Calculations on a 2D sheet of ordered MoSe<sub>0.5</sub>S<sub>1.5</sub> (uniaxially strained by -2.4% along a shortest lattice vector) with HSE06@PBE (remark: doubtful) yield an electron affinity of 3.32 eV. Calculations on 6H-SiC (initial structure: P63mc, variant 2) with r2SCAN yield a volume of 10.3 Å³ per atom. Measurements on it find a volume of 10.36 Å³/atom (6-layer polytype, diffraction). With PBE, we obtain for galena (PbS) (Fm-3m) a shear modulus (Hill average) of 30.40 GPa, a Young's modulus (Hill average) of 76.61 GPa, an elastic constant C11 of 126.2 GPa, an elastic constant C12 of 16.72 GPa, an elastic constant C44 of 20.06 GPa and a Poisson's ratio (Hill average) of 0.260. When PbS (Fm-3m) is measured, the shear modulus is 32.6 GPa (galena, isotropic mean value for mineral), the Young's modulus is 68.95 GPa (polycrystal, resonant ultrasound spectroscopy), the C11 is 127 GPa (galena, single crystal, 298 K), the C12 is 29.8 GPa (cubic), the C44 is 24.8 GPa (cubic) and the Poisson's ratio is 0.267 (isotropic-solid value). With WC, we obtain for In2NiSn (P3m1) a density of states within about 0.2 eV of the Fermi level of 0.534 states/eV per atom. With LDA, we obtain for GeSiO4 (P21) (+3% biaxial strain in the (001) plane, other dimensions held) (remark: doubtful) a hole mass (harmonic mean over directions) of 2.671 m_e and an energy relative to the unstrained cell of 2.337 meV/atom. Calculations on Ca2ScTaO6 (Pmm2, No. 25) with MACE-MPA-0 (machine-learned potential) yield a shear modulus (Hill average) of 48.48 GPa, a Young's modulus (Hill average) of 125.7 GPa, a Poisson's ratio (Hill average) of 0.296, a longitudinal speed of sound in a polycrystal of 5.840 km/s, a transverse speed of sound in a polycrystal of 3.144 km/s and an elastic Debye temperature of 437.6 K. With LAK, we obtain for Pt8GeSi7 (Cm) (+1% biaxial strain in the (010) plane, other dimensions held) a density of states within about 0.4 eV of the Fermi level of 0.249 states/eV per atom. With PBEsol, we obtain for CuPt-ordered In<sub>0.5</sub>Al<sub>0.5</sub>P (-3.6% (0001) biaxial strain) a volume of 21.7 Å³ per atom. With HSE06, we obtain for Al<sub>2</sub>In<sub>4</sub>As<sub>5</sub>Sb (Cm, #8) (+1% (100) biaxial strain) a calculated smallest direct gap of 0.860 eV. With PBE+D3(BJ), we obtain for TaW<sub>3</sub>S<sub>6</sub>Se<sub>2</sub> (Imm2, #44) a calculated band gap of 0.00 eV. With PBE, we obtain for ZrLu<sub>3</sub>N<sub>4</sub> (Pm-3m, #221) a volume of 13.1 Å³ per atom. Calculations on ordered In<sub>0.5</sub>Ga<sub>0.25</sub>Al<sub>0.25</sub>P (Cm, #8) (-3% (001) biaxial strain) with r2SCAN yield a lowest optical phonon at the zone centre (negative if imaginary) of 53.57 cm⁻¹, a mean electronic relative permittivity of 8.889 and a long-wavelength refractive index (mean over directions) of 2.981. With LDA, we obtain for ordered W<sub>0.5</sub>Mo<sub>0.5</sub> (Cmmm, #65) (-1% (001) biaxial strain) an energy relative to the unstrained cell of 4.675 meV/atom and a mean in-plane stress, positive in tension of -5.161 GPa. Calculations on ordered In<sub>0.5</sub>Ga<sub>0.5</sub>S (R3m, #160) (-2% (0001) biaxial strain) with r²SCAN+D4 yield a calculated band gap of 1.71 eV. Calculations on Ti<sub>3</sub>TaSi<sub>4</sub> (Pmmm, #47) (+4.5% (001) biaxial strain) with r2SCAN yield a longest distance from Ta to its first shell of neighbours of 2.954 Å and a strain normal to the (001) plane of -4.335 %. With LDA, we obtain for ordered Cd<sub>1.5</sub>Zn<sub>0.5</sub>SnO<sub>3</sub> (P4mm, #99) a formation energy of -0.98 eV per atom. Calculations on TiCO<sub>4</sub> (P6<sub>3</sub>mc, #186) with HSE03 yield a calculated band gap of 4.91 eV. Calculations on TlGaO2 (Fd-3m) (at 5 GPa) with r2SCAN yield a calculated smallest direct gap of 2.719 eV. With PBEsol, we obtain for CuAu-ordered GaP<sub>0.5</sub>As<sub>0.5</sub> (ε_[001] = +0.5%, uniaxial) (remark: doubtful) a mean electronic relative permittivity of 12.28. With EAM (force field), we obtain for CuNiCo (P3m1, #156) (+1.5% (10-10) biaxial strain) a volume of 11.5 Å³ per atom. Calculations on Fe<sub>3</sub>MnNi<sub>4</sub> (I4/mmm, #139) with PBE yield a formation energy of -0.04 eV per atom. With PBE, we obtain for W<sub>2</sub>TeO<sub>9</sub> (Cmmm, #65) (remark: doubtful) a hole mass (harmonic mean over directions) of 1.750 m_e. With PBE, we obtain for In<sub>5</sub>Sb<sub>4</sub>Bi (Imm2, #44) (-1.5% (001) biaxial strain) a calculated band gap of 0.00 eV. With RPBE, we obtain for Cu<sub>2</sub>Au<sub>2</sub>NaP<sub>4</sub> (P-3m1, #164) (remark: doubtful) a density of states within about 0.2 eV of the Fermi level of 0.427 states/eV per atom.